{"formula": "CrIrTe", "sg": "Cmcm", "case": "+2.4% shear strain between [010] and [001]", "xc": "rVV10", "remark": "without LO-TO splitting", "highest Γ-point phonon frequency [cm^-1]": 323}
{"formula": "CsZnAs", "sg": "#187", "xc": "PET-OMat-S+D3(BJ) (machine-learned potential)", "VRH shear modulus G [GPa]": 19.09, "Young's modulus E in the Hill approximation [GPa]": 47.71, "C11 [GPa]": 80.24, "C12 [GPa]": 28.23, "C13 [GPa]": 9.65, "C33 [GPa]": 46.71}
{"formula": "YGaCO", "sg": "#166", "case": "uniaxially strained by -3% along [1-100]", "xc": "DFT-r2SCAN", "frequency of the lowest Γ-point optical mode (negative values denote imaginary frequencies) [cm^-1]": 90.78, "direction-averaged optical dielectric constant": 7.472, "static refractive index n(0) averaged over directions": 2.733}
{"formula": "Pd3Sn", "sg": "R-3m", "xc": "PBEsol+DMFT", "highest long-lived on-site d-electron moment in the paramagnetic (PM) phase [μB]": 0.000, "largest equal-time local magnetic moment of any d shell [μB]": 0.674, "mass enhancement m*/m": 1.027}
{"formula": "YScInN3", "sg": "#10", "xc": "DFT-r2SCAN", "remark": "doubtful", "CBM effective mass [m_e]": 0.49}
{"formula": "Ru3PtNi2", "sg": "P3m1", "xc": "DFT-r2SCAN", "compression modulus [GPa]": 265}
{"formula": "Ta2CB", "sg": "P-6m2", "xc": "DFT (LDA)", "near-Fermi-level density of states (DOS, window half-width ≈ 0.2 eV) [states/eV per atom]": 0.254, "mean Fermi speed [10⁵ m/s]": 6.022}
{"formula": "FrScO2", "sg": "#122", "xc": "TASK", "CBM effective mass [m_e]": 0.35}
{"formula": "Mn2Co3Tl", "sg": "#65", "xc": "HISS", "remark": "doubtful: it relaxed to a cell whose proportions differ from the given one's by over 8%", "atomic volume [Å³ per atom]": 15.8}
{"formula": "chromium disilicide", "sg": "#70", "xc": "rev-vdW-DF2", "remark": "without LO-TO splitting", "highest Γ-point phonon frequency [cm^-1]": 491, "experiment": "CrSi2 (P6222): highest zone-centre phonon 456 cm⁻¹ (the highest Raman-active mode, at 295 K, by Raman spectroscopy, on a single crystal)"}
{"formula": "Ba2IrCu", "sg": "#160", "case": "-1.5% biaxial strain parallel to (0001)", "xc": "DFT-r2SCAN", "near-Fermi-level density of states (DOS, window half-width ≈ 0.2 eV) [states/eV per atom]": 0.533, "strain energy [meV atom⁻¹]": 4.922, "average in-plane normal stress (+ tensile, − compressive) [GPa]": -1.524}
{"formula": "palladium monogermanide", "sg": "#198", "case": "P = 5 GPa", "xc": "optB88-vdW", "near-Fermi-level density of states (DOS, window half-width ≈ 0.2 eV) [states/eV per atom]": 0.274}
{"formula": "Al3PAsSb", "sg": "C2221", "xc": "DFT-PBEsol", "remark": "doubtful", "direction-averaged optical dielectric constant": 10.22, "lattice thermal conductivity (κxx + κyy + κzz)/3 at 300 K [W/m·K]": 24.95, "isotopically pure lattice thermal conductivity κ_pure at 300 K, averaged over x, y and z [W/m·K]": 25.24, "static refractive index n(0) averaged over directions": 3.198}
{"formula": "Ca2ZrMnO6", "sg": "#225", "case": "cell parameters taken from Sr2ZrMnO6", "xc": "vdW-DF", "maximum site-projected spin moment [μB]": 2.664}
{"formula": "TiWAlC", "sg": "#164", "xc": "PET-MAD-S 1.6 (machine-learned potential)", "formation enthalpy [eV/atom]": -0.42}
{"formula": "stannous bromide", "sg": "#12", "case": "uniaxially strained by -0.75% along [100]", "xc": "DD-PBE0+SOC", "calculated direct band gap [eV]": 2.904, "experiment": "unstrained SnBr2 (Pnma): band gap 3.5 eV (single crystal, 300 K, optical absorption)"}